formula & space group & functional & volume per atom [Å3/atom] & measured \\
\hline
Ba2SnTiO6 & P4/mmm & PBEsol & 13 & - \\
PtNiSi2 & Pmn2_1 & PBE & 14 & - \\
WS2 & P63/mmc & PBE+D3(BJ) & 17 & volume = 17.68 Å³/atom (diffraction) \\
aluminium monoxycarbide & P-6m2 & MACE-MPA-0 (machine-learned potential) & 11 & - \\
In2AlGaN4 & Pm & revPBE & 14 & - \\
Ta2VC3 & Immm & PET-MAD-S 1.6 (machine-learned potential) & 10 & - \\
ordered Hf0.5Zr0.5N & P4/mmm & SevenNet-l3i5 (machine-learned potential) & 12 & - \\
TaNbN & P4/nmm & PBEsol & 13 & - \\
TiSiO4 & F-43m & rigid-ion Morse (force field) & 20 & - \\
SnCuS2 & P4mm & rev-vdW-DF2 & 20 & - \\
CoIr & P4/mmm & LDA & 12 & - \\
BaSrZrTiO6 & Pm & AM05 & 13 & - \\
ordered AlAs0.5Sb0.5 & Pmm2 & PET-OMat-S (machine-learned potential) & 27 & - \\
ordered In0.75Al0.25N & Cm & GFN1-xTB (tight binding) & 16 & - \\
Fe2P-type Pt2Ge & P-62m & PBEsol & 15 & - \\
3R-calcium disilicide & - & PET-OMat-S (machine-learned potential) & 23 & CaSi2 (P-3m1): volume = 22.25 Å³/atom (diffraction) \\
lithium indium ditelluride & I4/mcm & PET-MAD-S 1.6 (machine-learned potential) & 30 & - \\
rock-salt calcium monosulfide & Fm-3m & PBE & 23 & volume = 23.03 Å³/atom (diffraction) \\
Co4Al3Fe & Im-3m & PBE & 12 & - \\
Li2CuMo2O8 & P-1 & r2SCAN & 11 & - \\
RbAuI3 & C2/m & PET-OMat-S+D3(BJ) (machine-learned potential) & 40 & volume = 40.85 Å³/atom (295 K, diffraction) \\
GaAlPSb & R3m & PET-OMat-S (machine-learned potential) & 26 & - \\
Al3GaAs4 & P-43m & PBE & 24 & - \\
Zr4CuAuSe8 & F-43m & GFN1-xTB (tight binding) & 24 & - \\
ordered InSb0.25P0.75 & P-43m & MACE-MPA-0 (machine-learned potential) & 29 & - \\
Na2TaNbS6 & R3 & MACE-MPA-0 (machine-learned potential) & 22 & - \\
SnGe2SeTe2 & P3m1 & PET-MAD-S 1.6 (machine-learned potential) & 28 & - \\
FeCo8Se6S2 & I4/mmm & PET-OMat-S (machine-learned potential) & 16 & - \\
AlInGa2S6 & R3 & PET-OMat-S (machine-learned potential) & 19 & - \\
Ti2CN & P-3m1 & PET-OMat-S (machine-learned potential) & 10 & - \\
Ga4PAs2Sb & Cm & PBEsol & 23 & - \\
PtNi & C2/m & MACE-MPA-0 (machine-learned potential) & 13 & - \\